We ran r²SCAN on HfIr₅Al₄ (P4/mmm, No. 123) and found that its a is 2.974 Å, its unit-cell parameter c is 16.00 Å, its theoretical density is 14.63 g/cm^3, its average nearest-neighbor distance is 2.608 Å, its shortest Hf–neighbor distance in the first coordination shell is 2.847 Å and its longest Hf–X distance (X = first-shell neighbor) is 2.974 Å.
We ran HSE06+D3 on C₄H₁₂F₄O₂Se₂Sn₂ (P1̄, No. 2) (-1.2% [100] uniaxial strain) and found that its a is 5.789 Å, its b-axis lattice constant is 7.641 Å, its unit-cell parameter c is 7.944 Å, its theoretical density is 2.948 g/cm^3, its average nearest-neighbor distance is 1.409 Å and its shortest O–neighbor distance in the first coordination shell is 1.712 Å.
We ran r²SCAN on IrRh₅Al₈ (P2/m, No. 10) and found that its a is 7.150 Å, its b-axis lattice constant is 4.192 Å, its unit-cell parameter c is 7.265 Å, its theoretical density is 7.479 g/cm^3, its average nearest-neighbor distance is 2.512 Å and its β angle of the conventional unit cell is 109.8 °.
We ran r²SCAN on La₂YBiO₄Te₂ (Amm2, No. 38) and found that its a is 5.725 Å, its b-axis lattice constant is 5.726 Å, its unit-cell parameter c is 12.85 Å, its theoretical density is 7.056 g/cm^3, its average nearest-neighbor distance is 2.541 Å and its shortest O–neighbor distance in the first coordination shell is 2.263 Å.
When C4HN5 (P21/c) is calculated with r2SCAN+D3(BJ), the a is 5.987 Å, the b-axis lattice constant is 10.93 Å, the unit-cell parameter c is 7.513 Å, the theoretical density is 1.613 g/cm^3, the average nearest-neighbor distance is 1.196 Å and the β angle of the conventional unit cell is 94.08 °. Measurements on it find a = 6.016, b = 11.217, c = 7.562 Å (single crystal, 200 K, single-crystal X-ray diffraction, on the paper's own axes).
We ran r²SCAN on Ge₆Se₅Te (C2/m, No. 12) (-1% [010] uniaxial strain) and found that its a is 17.65 Å, its b-axis lattice constant is 3.942 Å, its unit-cell parameter c is 8.343 Å, its theoretical density is 5.622 g/cm^3, its average nearest-neighbor distance is 2.672 Å and its shortest Ge–neighbor distance in the first coordination shell is 2.607 Å.
We ran r²SCAN on Ti₅Sb (Cmmm, No. 65) and found that its a is 4.043 Å, its b-axis lattice constant is 13.18 Å, its unit-cell parameter c is 3.990 Å, its theoretical density is 5.640 g/cm^3 and its average nearest-neighbor distance is 2.840 Å.
When Ti₃Si₅Ge (C2, No. 5) (-0.75% [100] uniaxial strain) is calculated with r²SCAN, the a is 4.705 Å, the b-axis lattice constant is 8.228 Å, the unit-cell parameter c is 6.602 Å, the theoretical density is 4.635 g/cm^3, the average nearest-neighbor distance is 2.564 Å and the shortest Si–neighbor distance in the first coordination shell is 2.538 Å.
We ran r²SCAN on TiMnIrSn (F4̄3m, No. 216) and found that its a is 6.202 Å, its theoretical density is 11.52 g/cm^3 and its average nearest-neighbor distance is 2.685 Å.
When HfPdAuAl (F-43m) is calculated with r²SCAN, the a is 6.479 Å, the theoretical density is 12.43 g/cm^3 and the average nearest-neighbor distance is 2.805 Å.
We ran r²SCAN on Au₇AgCuSn₃ (Imm2, No. 44) and found that its a is 4.203 Å, its b-axis lattice constant is 4.236 Å, its unit-cell parameter c is 24.90 Å, its theoretical density is 14.28 g/cm^3 and its average nearest-neighbor distance is 2.918 Å.
We ran r²SCAN on Ti₄PdCu (P4/mmm, No. 123) and found that its a is 2.925 Å, its unit-cell parameter c is 10.97 Å, its theoretical density is 6.394 g/cm^3, its average nearest-neighbor distance is 2.738 Å and its closest interatomic contact involving palladium is 2.779 Å.
When Ru₆In₅Sn (Cmmm, No. 65) ((001) biaxial strain, ε = +1%) is calculated with r²SCAN, the a is 4.578 Å, the b-axis lattice constant is 13.74 Å, the unit-cell parameter c is 6.346 Å, the theoretical density is 10.80 g/cm^3, the average nearest-neighbor distance is 2.764 Å and the shortest Sn–neighbor distance in the first coordination shell is 2.750 Å.
We ran r²SCAN on Ca5Au4Mg (P4/mmm) (-1.2% uniaxial strain along [001]) and found that its a is 3.662 Å, its unit-cell parameter c is 18.57 Å, its theoretical density is 6.751 g/cm^3, its average nearest-neighbor distance is 3.141 Å, its shortest Au–neighbor distance in the first coordination shell is 3.082 Å and its longest Au–X distance (X = first-shell neighbor) is 3.163 Å.
When Hf₃Ga₂ (P4/mbm, No. 127) is calculated with r²SCAN, the a is 7.224 Å, the unit-cell parameter c is 3.661 Å, the theoretical density is 11.73 g/cm^3 and the average nearest-neighbor distance is 2.682 Å.
When Ti₂Co₅NiAl₄ (I4/mmm, No. 139) (+1% [001] uniaxial strain) is calculated with r²SCAN, the a is 4.100 Å, the unit-cell parameter c is 17.06 Å, the theoretical density is 6.449 g/cm^3, the average nearest-neighbor distance is 2.484 Å, the shortest Ti–neighbor distance in the first coordination shell is 2.484 Å and the longest Ti–X distance (X = first-shell neighbor) is 2.508 Å.
When ordered Hf₀.₅Zr₀.₅SnS₄ (C2/m, No. 12) ((001) biaxial strain, ε = -1.2%) is calculated with r²SCAN, the a is 12.65 Å, the b-axis lattice constant is 7.256 Å, the unit-cell parameter c is 7.336 Å, the theoretical density is 4.545 g/cm^3, the average nearest-neighbor distance is 2.544 Å and the shortest Sn–neighbor distance in the first coordination shell is 2.546 Å.
We ran r2SCAN+rVV10 on ordered WPbS₂.₅Se₁.₅ (P3m1, No. 156) (at a pressure of 0.5 GPa) and found that its a is 3.562 Å, its unit-cell parameter c is 24.03 Å, its theoretical density is 7.415 g/cm^3, its average nearest-neighbor distance is 2.586 Å, its shortest W–neighbor distance in the first coordination shell is 2.473 Å and its longest W–X distance (X = first-shell neighbor) is 2.579 Å.
We ran GGA-PBEsol on FePt₂Ga (I4/mmm, No. 139) (-2% [001] uniaxial strain) and found that its a is 3.929 Å, its unit-cell parameter c is 7.179 Å, its theoretical density is 15.45 g/cm^3, its average nearest-neighbor distance is 2.661 Å, its shortest Pt–neighbor distance in the first coordination shell is 2.661 Å and its longest Pt–X distance (X = first-shell neighbor) is 2.778 Å.
When Mg4ZrAg5 (P4/mmm) (-1% biaxial strain in the (110) plane) is calculated with r²SCAN, the a is 3.170 Å, the unit-cell parameter c is 17.99 Å, the theoretical density is 6.686 g/cm^3, the average nearest-neighbor distance is 2.839 Å, the shortest Ag–neighbor distance in the first coordination shell is 2.819 Å and the longest Ag–X distance (X = first-shell neighbor) is 3.497 Å.
When C₄H₅IN₂O (P1̄, No. 2) (at a pressure of 8 GPa) is calculated with r2SCAN+D3(BJ), the a is 6.163 Å, the b-axis lattice constant is 6.897 Å, the unit-cell parameter c is 6.476 Å, the theoretical density is 3.190 g/cm^3, the average nearest-neighbor distance is 1.236 Å and the shortest I–neighbor distance in the first coordination shell is 2.021 Å. Measurements on C4H5IN2O (P-1) find a = 6.526, b = 7.349, c = 7.64 Å (single crystal, 293 K, single-crystal diffraction, on the paper's own axes).
We ran r²SCAN on Cr3Ge (Pm-3n) and found that its a is 4.539 Å, its theoretical density is 8.119 g/cm^3, its average nearest-neighbor distance is 2.336 Å, its shortest Ge–neighbor distance in the first coordination shell is 2.537 Å and its longest Ge–X distance (X = first-shell neighbor) is 2.537 Å. Measurements on it find a = 4.614 Å (β-W type) and a density of 7.68 g/cm³ (cubic, theoretical).
When Fr₃Bi (P6₃/mmc, No. 194) is calculated with r²SCAN, the a is 6.877 Å, the unit-cell parameter c is 12.19 Å, the theoretical density is 5.843 g/cm^3 and the average nearest-neighbor distance is 4.007 Å.
We ran GGA-PBEsol on BiSbTe₂Se₂ (Cm, No. 8) (at a pressure of 0.5 GPa) (remark: doubtful: the cell's symmetry or starting geometry may have kept it from a lower structure) and found that its a is 15.63 Å, its b-axis lattice constant is 4.227 Å, its unit-cell parameter c is 5.869 Å, its theoretical density is 6.598 g/cm^3, its average nearest-neighbor distance is 2.718 Å and its shortest Se–neighbor distance in the first coordination shell is 2.618 Å.
When In₆P₄AsSb (P3m1, No. 156) ((0001) biaxial strain, ε = -1%) is calculated with r²SCAN, the a is 4.220 Å, the unit-cell parameter c is 21.23 Å, the theoretical density is 5.121 g/cm^3, the average nearest-neighbor distance is 2.590 Å, the shortest In–neighbor distance in the first coordination shell is 2.562 Å and the longest In–X distance (X = first-shell neighbor) is 2.830 Å.
When MoWCoNi₂Si₄ (C2, No. 5) (at a pressure of 8 GPa) is calculated with r²SCAN, the a is 6.604 Å, the b-axis lattice constant is 12.02 Å, the unit-cell parameter c is 6.608 Å, the theoretical density is 7.843 g/cm^3, the average nearest-neighbor distance is 2.300 Å and the shortest Co–neighbor distance in the first coordination shell is 2.251 Å.
We ran r2SCAN+D3(BJ) on copper(I) telluride (Cmcm, No. 63) and found that its a is 4.072 Å, its b-axis lattice constant is 14.18 Å, its unit-cell parameter c is 3.961 Å, its theoretical density is 7.395 g/cm^3, its average nearest-neighbor distance is 2.501 Å and its shortest Te–neighbor distance in the first coordination shell is 2.541 Å. When Cu2Te (hexagonal, P6/mmm) is measured, the density is 7.27 g/cm³.
We ran r²SCAN on Sr₂AgAuBi₂ (P4̄m2, No. 115) and found that its a is 5.054 Å, its unit-cell parameter c is 7.152 Å, its theoretical density is 8.163 g/cm^3, its average nearest-neighbor distance is 3.080 Å, its shortest Sr–neighbor distance in the first coordination shell is 3.073 Å and its longest Sr–X distance (X = first-shell neighbor) is 3.119 Å.
When ordered W₀.₅Mo₀.₅Se₀.₂₅Te₁.₇₅ (Cm, No. 8) ((100) biaxial strain, ε = +2%) is calculated with r2SCAN+rVV10, the a is 28.66 Å, the b-axis lattice constant is 3.584 Å, the unit-cell parameter c is 6.210 Å, the theoretical density is 8.169 g/cm^3, the average nearest-neighbor distance is 2.693 Å and the shortest W–neighbor distance in the first coordination shell is 2.576 Å.
When Ti2CuAl2 (I4mm) (-1% biaxial strain in the (001) plane) is calculated with r²SCAN, the a is 2.819 Å, the unit-cell parameter c is 18.69 Å, the theoretical density is 4.767 g/cm^3, the average nearest-neighbor distance is 2.673 Å, the shortest Al–neighbor distance in the first coordination shell is 2.524 Å and the longest Al–X distance (X = first-shell neighbor) is 2.839 Å.
When Rn (Fm3̄m, No. 225) (starting from cubic close packing) is calculated with HSE06+D3, the a is 6.747 Å, the theoretical density is 4.801 g/cm^3, the average nearest-neighbor distance is 4.771 Å and the closest interatomic contact involving radon is 4.771 Å.
We ran r2SCAN+D3(BJ) on V2Sn3Se10 (P-3m1) (at 2 GPa) and found that its a is 3.681 Å, its unit-cell parameter c is 28.93 Å, its theoretical density is 6.105 g/cm^3, its average nearest-neighbor distance is 2.615 Å, its shortest V–neighbor distance in the first coordination shell is 2.537 Å and its longest V–X distance (X = first-shell neighbor) is 2.539 Å.